First-principles data

Ga$_{2}$S$_{3}$ (R$\bar{3}$c); HSE06 hybrid DFT; calculated direct gap E$_{g}$^dir 1.74 eV [lab value: Ga2S3 (Cc): band gap 2.8 eV]
Ga$_{3}$O$_{7}$As (R3m); r2SCAN's bands fitted to HSE06's (with spin-orbit coupling); band gap used in the calculation (HSE06 with spin-orbit coupling) 4.64 eV
Ag$_{2}$RuSc$_{3}$ (Cmmm); r2SCAN meta-GGA; heat of formation -0.41 eV per atom
(01$\bar{1}$8) Mn$_{4}$KSe$_{8}$ surface (R$\bar{3}$m); r2SCAN meta-GGA (remark: perhaps lowered by a distortion); γ$_{surf}$ 0.20 J/m^2
GaZnAsS (R3m); HSE06 hybrid DFT; calculated band gap E$_{g}$ 0.89 eV
In$_{2}$Ca (P6$_{3}$/mmc); optB86b-vdW; net magnetization 0.00 μB per atom
thiospinel Ir$_{2}$CuS$_{4}$; r2SCAN+rVV10; shear modulus 51 GPa; Young's modulus E 135 GPa
Dy$_{2}$PbS$_{4}$ (Pnma); HSE06 hybrid DFT; heat of formation -1.81 eV per atom
ZnHgSeS (R3m); r2SCAN meta-GGA; heat of formation -0.55 eV per atom
defect chalcopyrite In$_{2}$CdSe$_{4}$; r2SCAN+rVV10; κ$_{ph}$,a (300 K, r2SCAN BTE) 3.34 W/m-K; b-axis κ$_{l}$ at T = 300 K obtained by solving the BTE with the r²SCAN functional 3.34 W/m-K; c-axis lattice thermal conductivity at 300 K from the Boltzmann transport equation with r2SCAN 4.23 W/m-K; phonon MFP at 50% of cumulative κ$_{L}$ at 300 K from the Boltzmann transport equation with r2SCAN 59.0 nm; isotropic average of the lattice thermal conductivity tensor at 300 K without isotopic disorder (phonon Boltzmann equation, r2SCAN meta-GGA) 3.69 W/m-K; four-phonon contribution to the total scattering rate of heat-carrying phonons at 300 K (BTE, r2SCAN) 13.8 %
rock-salt LaAs (Fm-3m); r2SCAN+rVV10; bulk modulus K 72 GPa [lab value: bulk modulus 92 GPa]
Ga$_{2}$Cu$_{2}$Se$_{3}$S (C2); r2SCAN+rVV10; κ$_{ph}$,a (300 K, r2SCAN BTE) 8.27 W/m-K; b-axis κ$_{l}$ at T = 300 K obtained by solving the BTE with the r²SCAN functional 7.79 W/m-K; c-axis lattice thermal conductivity at 300 K from the Boltzmann transport equation with r2SCAN 7.40 W/m-K; phonon MFP at 50% of cumulative κ$_{L}$ at 300 K from the Boltzmann transport equation with r2SCAN 213.8 nm; isotropic average of the lattice thermal conductivity tensor at 300 K without isotopic disorder (phonon Boltzmann equation, r2SCAN meta-GGA) 7.90 W/m-K; four-phonon contribution to the total scattering rate of heat-carrying phonons at 300 K (BTE, r2SCAN) 13.2 %
(102) chalcopyrite CaGeN$_{2}$ surface; r2SCAN meta-GGA; γ$_{surf}$ 1.61 J/m^2
YCoSn (Pnma), no spin; r2SCAN meta-GGA; density ρ 7.35 g/cm³; atomization energy per atom 4.46 eV per atom; electronic density of states at the Fermi level N(E$_{F}$) 0.623 per eV per atom
chalcopyrite GaCuS$_{2}$; HSE06 with spin-orbit coupling where it matters, averaged at 300 K, over all directions; average hole effective mass (HSE06) 0.82 m₀ [lab value: hole mass 0.69 m_e (single crystal, Hall-effect analysis)]
Li2Cu3 (P-1), (100) surface; r2SCAN meta-GGA; γ$_{surf}$ 0.88 J/m^2